Computed values

In experiments on bulk PbF2 (cubic, Fm-3m), the band gap is 5.0 eV. HSE06@PBE predicts that the (001) surface plane of tetragonal plumbous fluoride (PbF2) (P4_12_12) (d_slab = 10.0 Å) has a calculated smallest valence-to-conduction band gap at the same k-point of 5.303 eV.
HSE06 gives trigonal Pb3S2Se (11-20) (P-3m1) (d_slab = 4.2 Å) a calculated smallest valence-to-conduction band gap at the same k-point of 2.512 eV.
In the lab, Al2GaN3 (alloy, P63mc) shows a band gap of 4.87 eV (film, optical transmittance and reflectance). PBEsol gives trigonal Al2GaN3 (P-3m1) a calculated smallest valence-to-conduction band gap at the same k-point of 3.958 eV.
LDA predicts that a sheet of rhombohedral MoSeTe (R3m) (3L) has a calculated smallest valence-to-conduction band gap at the same k-point of 0.363 eV.
HSE06 predicts that the (010) surface of Sc2InGaN4 (P21/m) (7.9 Å film) has a calculated smallest valence-to-conduction band gap at the same k-point of 1.639 eV.
Experiment gives CdI2 (P63mc) a smallest direct gap of 3.8 eV (at an unstated temperature, by optical reflectivity, on a single crystal). HSE06 gives a sheet of 6H-cadmium diiodide (P3m1) (3L) a calculated smallest valence-to-conduction band gap at the same k-point of 3.457 eV.
PBE predicts that rhombohedral SnSiGe2 (11-20) (R3m) (4.1 Å layer with hydrogen surface passivation) has a calculated smallest valence-to-conduction band gap at the same k-point of 2.084 eV.
PBEsol gives monoclinic In2ScYN4 (Cm) a calculated smallest valence-to-conduction band gap at the same k-point of 1.323 eV.
PBE predicts that the (010) surface of Ga2Al2P3As (Cm) (9.8 Å film) has a calculated smallest valence-to-conduction band gap at the same k-point of 1.777 eV.
HSE06@PBE gives monoclinic Sr2CN2Cl2 (010) (C2/m) (d_slab = 8.5 Å) a calculated smallest valence-to-conduction band gap at the same k-point of 4.340 eV.
PBE gives β-bismuth(III) fluoride a calculated smallest valence-to-conduction band gap at the same k-point of 4.641 eV.
HSE06@PBE gives monoclinic AlGaInN3 (010) (Cm) (d_slab = 9.8 Å) a calculated smallest valence-to-conduction band gap at the same k-point of 2.346 eV.
HSE06 predicts that wolframite indium orthotantalate (010) (P2/c) (d_slab = 11.6 Å) has a calculated smallest valence-to-conduction band gap at the same k-point of 4.849 eV.
HSE06@PBE predicts that orthorhombic MoWO6 (Pmn2_1) has a calculated smallest valence-to-conduction band gap at the same k-point of 3.685 eV.
WC predicts that tetragonal SnMg2SiN4 (100) (I-4) (d_slab = 9.5 Å) (remark: doubtful: the gap is so narrow that the bands may be crossed or inverted) has a calculated smallest valence-to-conduction band gap at the same k-point of 0.027 eV.
HSE06@PBE gives the (010) surface of LiPbOI (C2/m) (6.1 Å film) a calculated smallest valence-to-conduction band gap at the same k-point of 3.743 eV.
Experimentally, In0.5Ga0.5N (alloy, wurtzite, P63mc) has a band gap of 1.75 eV (film, 295 K, optical absorption). HSE06@PBE gives the (010) surface of InGaN2 (Pmc21) (5.9 Å film) a calculated smallest valence-to-conduction band gap at the same k-point of 1.745 eV.
In the lab, bulk NaCl (cubic, Fm-3m) shows a band gap of 8.8 eV. LDA predicts that rock-salt NaCl (001) (d_slab = 5.6 Å) has a calculated smallest valence-to-conduction band gap at the same k-point of 4.928 eV.
In experiments on Al0.5In0.5P (alloy, F-43m), the smallest direct gap is 2.69 eV (film, 5 K). HSE06@PBE gives CuPt-type AlInP2 (11-20) (d_slab = 4.0 Å) a calculated smallest valence-to-conduction band gap at the same k-point of 2.896 eV.
When bulk AlN (hexagonal, P63mc) is measured, the band gap is 5.9 eV (293 K). PBE+D3(BJ) predicts that wurtzite aluminium nitride (10-10) (d_slab = 10.8 Å) has a calculated smallest valence-to-conduction band gap at the same k-point of 2.753 eV.
Experimentally, bulk Zn2NCl (Pna21) has a band gap of 3.21 eV. PBE+D3(BJ) predicts that a sheet of rhombohedral Zn2NCl (R3m) (1L) has a calculated smallest valence-to-conduction band gap at the same k-point of 0.498 eV.
GLLB-SC predicts that TiPt2S2Se4 (Cm) has a calculated smallest valence-to-conduction band gap at the same k-point of 0.966 eV.
Experiment gives bulk Bi2Te2Se (R-3m) a band gap of 0.29 eV (maximum of Bi2Te3-Bi2Se3 solid solutions, near this composition). PBE+D3(BJ) gives a sheet of rhombohedral Bi2Te2Se (R-3m) (2L) a calculated smallest valence-to-conduction band gap at the same k-point of 0.560 eV.
In experiments on LiCl (Fm-3m), the band gap is 9.5 eV (approximate, exciton absorption not clearly separated, optical absorption). optB88-vdW predicts that B1 lithium chloride has a calculated smallest valence-to-conduction band gap at the same k-point of 6.433 eV.